Computed values

formula; space group; case; measured; functional; remark; result
NaScSe2; #160; -; -; r²SCAN; -; mean atomic volume 23.4 Å^3/atom
Mg3Sc2Ru; P4/mmm; -; -; r2SCAN+SOC; -; enthalpy of formation -0.30 eV/atom
MgLaZn2In; #22; -; -; r2SCAN+SOC; -; mean atomic volume 22.5 Å^3/atom
V2CAl; #166; -; V2CAl (P63/mmc): bulk modulus 152 GPa (sound velocities); SevenNet-0 (machine-learned potential); -; bulk modulus B 171 GPa
Ag3BiS4; #121; on the lattice of Ag3BiSe4; -; HSE06; -; minimum optical phonon frequency ω_min at the Γ point (imaginary modes negative) 32.03 1/cm
Cu3BiS4; #215; -; -; SCAN; -; electronic density of states near the Fermi level (within about 0.2 eV) 0.595 states/eV per atom
Fe3GaZn2; #191; -; -; BEEF-vdW; not the ground state; enthalpy of formation 0.11 eV/atom
cubic boron monoarsenide; -; +2% uniaxial strain along [001]; unstrained BAs (F-43m): volume 13.63 Å³/atom (diffraction); GGA-PBEsol; -; mean atomic volume 13.8 Å^3/atom